Zn₈NiMgO₁₀ (Cm) by PBE+U => largest spin moment on one atom 1.810 μB
2H-MoTe₂, -0.75% biaxial strain parallel to (0001) by optB88-vdW => mean electron effective mass 0.54 m_e
ordered W₀.₇₅Mo₀.₂₅O₃ (I4mm) by PET-OMAD-S (machine-learned potential) => lowest optical phonon at the zone centre (negative if imaginary) -161.9 cm⁻¹
Sn₃Si₂GeO₁₂ (P2) by HSE06@PBE => calculated smallest direct gap 3.673 eV
YSc3Al2N6 (C2) by MACE-MPA-0 (machine-learned potential) => volume 11.1 Å³/atom
SnZnO2 (P4mm) by LDA => formation energy -1.28 eV/atom
NiSc₆Te₂ (P-62m) by PBEsol => lattice constant a 7.685 Å, lattice constant c 3.683 Å, density 5.144 g/cm³, mean distance to the nearest neighbour 2.819 Å, shortest distance from Ni to its first shell of neighbours 2.599 Å, longest distance from Ni to its first shell of neighbours 2.599 Å; vs experiment: a = 7.741 Å (polycrystal, 295 K, powder X-ray diffraction)
FeSi (P2₁3), in the unit cell of RuSi by PBEsol => density of states within about 0.2 eV of the Fermi level 0.899 states/eV per atom, spin polarisation near the Fermi level -71.63 %, shear modulus (Hill average) 69.05 GPa, Young's modulus (Hill average) 158.9 GPa, elastic constant C11 141.2 GPa, elastic constant C12 43.21 GPa; vs experiment: unstrained FeSi (P213): shear modulus 116.5 GPa (ultrasonic interferometry with synchrotron X-rays), Young's modulus 310 GPa, C11 316.7 GPa (single crystal, 300 K), C12 112.9 GPa (single crystal, 292.8 K, ultrasonic pulse-echo)
ordered W₀.₂Mo₀.₈As₀.₆P₀.₄ (Cm), +2% biaxial strain parallel to (010), zero out-of-plane strain by PBE => density of states within about 0.2 eV of the Fermi level 0.482 states/eV per atom, energy relative to the unstrained cell 18.36 meV/atom, mean in-plane stress, positive in tension 9.193 GPa
ZrGeSi2O8 (C2/m) by PBEsol => transverse speed of sound in a polycrystal 5.180 km/s, elastic Debye temperature 812.5 K
TiVO4 (Pmn21) by LDA => net magnetic moment 0.17 μB/atom
zinc-blende SiC by RPBE => calculated band gap 1.39 eV; vs experiment: band gap 2.3 eV